orthorhombic LiRbO [Pnma] by GGA-PBE → volume 17.8 Å3/atom; vs experiment: volume = 17.11 Å³/atom (diffraction)
tetragonal PtZr2 [I4/mcm] by r²SCAN → volume 20.3 Å3/atom
tetragonal VLi2KO4 [I-42m] by r²SCAN → volume 12.4 Å3/atom
KScTe2 [R-3m] by GGA-PBE → volume 33.0 Å3/atom
CsHBr2 [I4/mcm] by r²SCAN+rVV10 → volume 33.4 Å3/atom
hexagonal ZnKP [P6_3/mmc] by LAK → volume 24.6 Å3/atom; vs experiment: volume = 24.48 Å³/atom (diffraction)
TeOBr2Cl2 [P1] by optB86b-vdW → volume 28.3 Å3/atom
rhombohedral NbKF6 [R3m] by GGA-PBE → volume 29.5 Å3/atom; vs experiment: NbKF6 (P-4c2): volume = 16.85 Å³/atom (diffraction)
tetragonal AlPt [I4/m] by r²SCAN → volume 16.5 Å3/atom
hexagonal Ga3Zr5 [P6_3/mcm] by GGA-PBE → volume 20.5 Å3/atom
orthorhombic PtPdCuS3 [Imm2] by r²SCAN → volume 18.3 Å3/atom
orthorhombic CrGaCdF5 [Pmmm] by r²SCAN+U → volume 18.4 Å3/atom
Zr2Ir2Si [C2/m] by GGA-PBE → volume 17.6 Å3/atom
rhombohedral KClF2 [R-3m] by GGA-PBE → volume 24.4 Å3/atom
orthorhombic CoRb2Cl4 [Pnma] by r²SCAN+U+rVV10 → volume 29.3 Å3/atom; vs experiment: volume = 30.68 Å³/atom (diffraction)
orthorhombic FeCoCl4 [Imma] by r²SCAN+rVV10 → volume 20.7 Å3/atom
LiPaCu2P2 [P-3m1] by r²SCAN → volume 15.2 Å3/atom
monoclinic ordered GeSe0.5S1.5 [C2] by r²SCAN → volume 25.3 Å3/atom
triclinic MoK2TeF5 [P-1] by r²SCAN+U → volume 20.5 Å3/atom
tetragonal Sc6Sr2O3 [I4/mmm] by r²SCAN → volume 19.9 Å3/atom
tetragonal Fe2BiNaO5 [P4/mmm] by r²SCAN+U → volume 12.8 Å3/atom
Cs2CuAgH4 [C2] by r²SCAN → volume 21.1 Å3/atom
tetragonal ordered Na0.5Li0.5TaO3 [I4/mmm] by r²SCAN → volume 11.3 Å3/atom
LiTcAs [P4/nmm] by r²SCAN → volume 16.7 Å3/atom
rhombohedral VCrCl6 [R-3] by GGA-PBE → volume 21.5 Å3/atom
trigonal Mg4ZnO6H2 [P-3m1] by r²SCAN+rVV10 → volume 8.8 Å3/atom
triclinic PtCOI2 [P-1] by r²SCAN+D4 → volume 30.0 Å3/atom
tetragonal V2BeO6 [P4_32_12] by r²SCAN → volume 14.8 Å3/atom
orthorhombic ZnSiAsP [I2_12_12_1] by r²SCAN+rVV10 → volume 20.0 Å3/atom
monoclinic PrKSiSe4 [P2_1] by r²SCAN → volume 29.5 Å3/atom
orthorhombic SnGaPd2 [Pmc2_1] by r²SCAN → volume 17.7 Å3/atom
hexagonal AlPt2Sc [P6_3/mmc] by r²SCAN → volume 17.0 Å3/atom